First-principles data

formula & space group & system & functional & remark & calculated smallest direct gap [eV] & observed \\
\hline
silica & No. 155 & - & GGA-PBE & - & 5.569 & SiO2 (P42/mnm): optical gap 8.75 eV (single crystal, 290 K, optical absorption threshold) \\
Zn₂Mg₂S₃Se & No. 156 & +2.4% biaxial strain in the (10-10) plane, other dimensions held & HSE06@PBE & - & 2.727 & - \\
In4Ga3As3Sb4 & Cm & at 3 GPa & r2SCAN meta-GGA & - & 0.319 & - \\
wurtzite beryllium telluride & No. 186 & - & GGA-PBE & - & 2.795 & BeTe (F-43m): smallest direct gap 4.1 eV (298 K) \\
pyrite iron disulfide & - & - & r2SCAN meta-GGA & - & 1.058 & - \\
SnZnSeTe & R3m & - & HSE06@PBE & - & 0.901 & - \\
indium monofluoride & No. 225 & - & DFT-LDA & - & 0.496 & - \\
Sc2BiAlO6 & R3 & +2% uniaxial strain along [0001] & GGA-PBEsol & - & 2.657 & - \\
Al₂NP & No. 156 & +2% biaxial strain in the (0001) plane, other dimensions held & B3LYP & - & 1.002 & - \\
Sn3S4Se2 & Cm & -1.5% biaxial strain in the (001) plane & HSE06@PBE & - & 1.664 & - \\
Pb₂SSe & No. 38 & - & rev-vdW-DF2 & - & 0.907 & PbS0.5Se0.5 (alloy, Fm-3m): band gap 0.33 eV (300 K) \\
WZ aluminum arsenide & - & - & GGA-PBEsol & - & 1.700 & AlAs (F-43m): smallest direct gap 3.1 eV (300 K, at Gamma) \\
PbSbAsO6 & P-31c & +2.4% biaxial strain in the (0001) plane & GGA-PBE & - & 2.048 & - \\
BaCd2S3 & Cmmm & - & r2SCAN meta-GGA & doubtful: the gap is so narrow that the bands may be crossed or inverted & 0.900 & - \\
Ta₃SbO₁₀ & No. 99 & - & HSE06@PBE & - & 3.466 & - \\
AlGe₂TaO₆ & No. 123 & at 5 GPa & GGA-PBEsol & - & 1.190 & - \\
argutite (germanium dioxide) & - & at 10 GPa & HSE06 hybrid DFT & - & 4.097 & GeO2 (rutile, P42/mnm) at ambient pressure: band gap 4.68 eV \\
GeSiO₄ & No. 4 & -0.5% biaxial strain in the (001) plane & GGA-PBEsol & - & 4.134 & - \\
MoWS₂Se₂ & No. 187 & -2% uniaxial strain along [1-100] & GW (G₀W₀@PBE) & doubtful & 1.691 & MoWS2Se2 (alloy, P63/mmc): optical gap 1.74 eV (nanostructure, UV-Vis absorbance) \\
V₆Na₃N₁₁ & No. 100 & at 10 GPa & HSEsol & - & 1.216 & - \\
Ge₂As₂Te₅ & No. 164 & +0.75% uniaxial strain along [11-20] & HSE06@PBE & doubtful: the k-points may have missed a band edge, or a crossing of bands & 0.562 & - \\
Ge5Si3 & Pmm2 & +1.5% uniaxial strain along [100] & HSE06@PBE & - & 0.976 & - \\
VHf₂AlO₈ & No. 82 & - & r2SCAN meta-GGA & - & 2.055 & - \\
CuSbSe₂O₈ & No. 6 & - & HSE06 hybrid DFT & - & 1.443 & - \\